First-principles data

PBEsol+SOC gives AlMnLa3S7 (No. 173) (spins ferromagnetic) a magnetization M of 0.42 μB per atom. HSE06 predicts that MoTiNbTe6 (No. 156) (remark: doubtful: it includes the strain energy of another functional's geometry) has an enthalpy of formation of -0.50 eV/atom. PBEsol+D3 predicts that KIBr2 (No. 166) has an electron effective mass of 0.72 m₀. PBEsol gives RuHf3Ca4O12 (No. 123) a near-Fermi-level density of states (DOS, window half-width ≈ 0.4 eV) of 0.169 states/eV per atom, a spin polarisation near the Fermi level of -11.32 % and a maximum site-projected spin moment of 1.254 μB. r2SCAN predicts that FeCs2BrF6 (No. 139) (spins ferromagnetic) has a magnetization M of 0.50 μB per atom. r²SCAN-L gives Cr3V2 (No. 139) (-2% biaxial strain in the (001) plane) a near-Fermi-level density of states (DOS, window half-width ≈ 0.2 eV) of 0.665 states/eV per atom, a strain-induced change in total energy of 15.44 meV/atom and an average in-plane stress (tensile positive) of -10.27 GPa. PBEsol gives Co6IrMo (No. 123) a calculated density of 11.93 g/cm³, a mean NN distance of 2.505 Å, an a-axis lattice constant of 3.550 Å, a lattice parameter c of 7.088 Å and a mean distance between the molybdenum site and the 12 closest atoms of 2.506 Å. LAK gives SnHfSi2O8 (No. 119) an enthalpy of formation of -2.98 eV/atom. PET-OMat-S (machine-learned potential) predicts that SrHg2Sn2 (P21/m) has an enthalpy of formation of -0.32 eV/atom. SevenNet-l3i5 (machine-learned potential) gives InPd2Li (No. 225) a C11 of 84.49 GPa, a C12 of 100.0 GPa and a C44 of 31.10 GPa. HSE06 predicts that K2Na4I5Cl (No. 12) has an electron effective mass of 0.32 m₀. HSE06 predicts that ordered BaSrSi0.5Ge0.5S4 (No. 6) has an atomic volume of 26.5 A^3/atom. r²SCAN+rVV10 gives Pb5Se6 (No. 166) a calculated density of 8.026 g/cm³, a mean NN distance of 2.966 Å, an a-axis lattice constant of 4.298 Å, a lattice parameter c of 58.59 Å and a mean distance between the lead site and the 6 closest atoms of 3.033 Å. WC gives InAuNi (No. 74) (+0.8% uniaxial strain along [010]) an atomic volume of 18.2 A^3/atom. In experiments on LuLaO3 (Pnma), the optical gap is 5.6 eV (at an unstated temperature, on a single crystal). AM05 predicts that LuLaO3 (No. 156) (-1.5% uniaxial strain along [11-20]) has a calculated smallest direct gap of 4.341 eV. r2SCAN predicts that RuTi (No. 74) has a calculated density of 8.450 g/cm³, a mean NN distance of 2.607 Å, an a-axis lattice constant of 3.083 Å, a unit-cell parameter b of 4.204 Å, a lattice parameter c of 9.032 Å and a mean distance between the titanium site and the 8 closest atoms of 2.672 Å. SevenNet-l3i5 (machine-learned potential) gives Pd4CoFe5 (No. 65) (remark: without LO-TO splitting) a highest-frequency Γ mode without LO–TO splitting of 282 cm^-1. TASK predicts that Ag2Zn2AlGaTe6 (P1) has an electron effective mass of 0.17 m₀. MACE-MPA-0+D3(BJ) (machine-learned potential) gives ordered Hf0.75Zr0.25O2 (No. 166) (at 10 GPa) an atomic volume of 10.5 A^3/atom. r2SCAN predicts that ordered BaHf0.75Ti0.25O3 (No. 38) has an a-axis lattice constant of 16.41 Å, a unit-cell parameter b of 5.862 Å, a lattice parameter c of 5.876 Å, a calculated density of 7.781 g/cm³ and a mean NN distance of 2.190 Å. TM predicts that Al3Mo2 (No. 139) has a 589 nm reflectivity of 56.70 %, a 589 nm refractive index of 2.936, a k at 589 nm of 3.411, a 193 nm refractive index of 1.734 and a k at 193 nm of 3.017. PBEsol predicts that RuIrScB2 (No. 119) has an atomic volume of 12.0 A^3/atom. PBEsol gives In2PAs (P-3m1) (P-3m1 order with 25% unlike pairs) an atomic volume of 21.8 A^3/atom. r2SCAN gives HgGeZn2Te4 (No. 12) (on the lattice of HgSnZn2Te4) a mean NN distance of 2.868 Å and a mean distance between the germanium site and the 6 closest atoms of 3.008 Å. PBEsol+D3(BJ) gives Al2SSe2 (No. 9) a calculated bandgap energy of 2.51 eV. r²SCAN+D3(BJ) gives ordered Sn0.5Si0.5P (No. 122) a near-Fermi-level density of states (DOS, window half-width ≈ 0.2 eV) of 0.115 states/eV per atom. LDA predicts that Ag2CuSe (No. 12) has a near-Fermi-level density of states (DOS, window half-width ≈ 0.2 eV) of 0.251 states/eV per atom. PBEsol predicts that AgNiGe2 (No. 11) has a calculated density of 8.382 g/cm³, a mean NN distance of 2.480 Å, an a-axis lattice constant of 6.151 Å, a unit-cell parameter b of 2.949 Å, a lattice parameter c of 6.925 Å and a conventional-cell β of 100.4 deg. HSE06 gives Mn2LuBaO6 (No. 123) (remark: doubtful: it includes the strain energy of another functional's geometry) an enthalpy of formation of -2.40 eV/atom. PET-OMat-S (machine-learned potential) gives LiTiSe2 (P-3m1) (at 4 GPa) an atomic volume of 17.4 A^3/atom. HSE12s predicts that MgV5O12 (C2) (-1% uniaxial strain along [100]) has an atomic volume of 13.4 A^3/atom. PBEsol gives Cd2Pd5Mg (No. 139) a C33 of 160.4 GPa, a C44 of 91.65 GPa, a Poisson's ratio from the Hill-averaged bulk and shear moduli of 0.357, a longitudinal wave velocity of the polycrystalline aggregate of 4.461 km s⁻¹, a polycrystalline transverse sound velocity of 2.106 km s⁻¹ and a Debye temperature from elastic constants of 281.7 K.